We ran rev-vdW-DF2 on Hf3TiCN3 in No. 99 ((110) in-plane biaxial strain of +1%) and found that its electronic density of states near the Fermi level (within about 0.2 eV) is 0.314 states/eV per atom.

We ran PET-OMat-S (machine-learned potential) on ordered Sn0.5Si0.5O2 in No. 5 ([001] axis strained uniaxially by -2%) and found that its volume is 18.5 Å³ per atom.

We ran BLYP on BST 50/50 in No. 6 (at a pressure of 6 GPa) and found that its calculated E_gap is 2.03 eV. In experiments on Ba0.5Sr0.5TiO3 (alloy, Pm-3m), the optical gap is 3.96 eV (film).

We ran PBEsol on α-elemental tin in No. 227 (remark: doubtful) and found that its electronic density of states near the Fermi level (within about 0.2 eV) is 0.064 states/eV per atom.

We ran PBE on cesium strontium iodide in No. 1 and found that its volume is 55.0 Å³ per atom.

When Lu2ScZn9 in P-3m1 is calculated with PET-OMAD-S (machine-learned potential) (remark: without LO-TO splitting), the highest-frequency Γ mode without LO–TO splitting is 217 1/cm.

We ran rVV10 on LiF2 in No. 64 (fixed AgF2 cell) and found that its calculated E_gap is 0.00 eV.

We ran PBE on SbGaAs2 in No. 115 and found that its volume is 29.0 Å³ per atom.

We ran PBE on ordered Hf0.8Zr0.2N in No. 71 and found that its calculated E_gap is 0.00 eV.

We ran TPSS on Pb3Si in R3m and found that its electronic density of states near the Fermi level (within about 0.2 eV) is 0.268 states/eV per atom and its mean Fermi speed is 6.034 10⁵ m/s.

We ran GW (G₀W₀@PBE) on Cu2GaAlO4 in No. 10 (at a pressure of 10 GPa) and found that its calculated E_gap is 2.68 eV. In experiments on CuAl0.5Ga0.5O2 (alloy, R-3m) at ambient pressure, the band gap is 2.84 eV (optical absorption).

We ran PET-OMat-S (machine-learned potential) on HfZrMoN3 in No. 164 and found that its wavenumber of the lowest-lying optical phonon at the Brillouin zone centre (negative if imaginary) is 72.93 1/cm.

We ran optB88-vdW on CdMnSSe in No. 8 and found that its net magnetic moment μ is 1.25 μB/atom.

When C16 Zr2Ni in No. 140 is calculated with PET-OMAD-S (machine-learned potential), the volume is 17.7 Å³ per atom. In experiments on Zr2Ni (I4/mcm), the volume is 18.32 Å³/atom (diffraction).

When Ca2ScTaO6 in No. 87 is calculated with PBE, the volume is 12.7 Å³ per atom.

We ran r2SCAN on TiMo3N4 in No. 10 ((001) in-plane biaxial strain of +0.8%) and found that its longest Mo bond length in the first coordination shell is 2.202 Å and its strain along the (001) plane normal is -0.385 %.

We ran r2SCAN on Zr2CSn MAX phase and found that its electronic density of states near the Fermi level (within about 0.2 eV) is 0.379 states/eV per atom.

We ran LDA on Au4O3S3 in C2 (+3% biaxial strain in the (001) plane) and found that its unit cell dimension a is 11.15 Å, its cell parameter along the b axis is 4.631 Å, its lattice parameter c is 8.384 Å, its mass density is 9.208 g/cm3, its avg. NN distance rNN is 2.108 Å and its shortest Au–X distance (X in the first shell) is 2.006 Å.

We ran PBE on a nanosheet of ZrTiSn2S8 (in-plane εxx = εyy = -3%) and found that its calculated E_gap is 0.00 eV.

We ran HSE06@PBE on ordered WSe0.25Te1.75 in No. 156 and found that its calculated lowest direct bandgap is 1.067 eV.

When WMo3O12 in Pm is calculated with r²SCAN+rVV10, the volume is 12.3 Å³ per atom.

We ran PET-OMAD-S (machine-learned potential) on Li3PS2Se2 in No. 4 and found that its E_f is -0.84 eV atom⁻¹.

We ran LDA on MoAsI in No. 160 and found that its volume is 21.2 Å³ per atom.

When tetragonal bismuthyl iodide in No. 129 is calculated with GW (G₀W₀@PBE), the calculated E_gap is 2.43 eV. In experiments on BiOI (P4/nmm), the band gap is 1.8 eV (PbFCl type, approximate).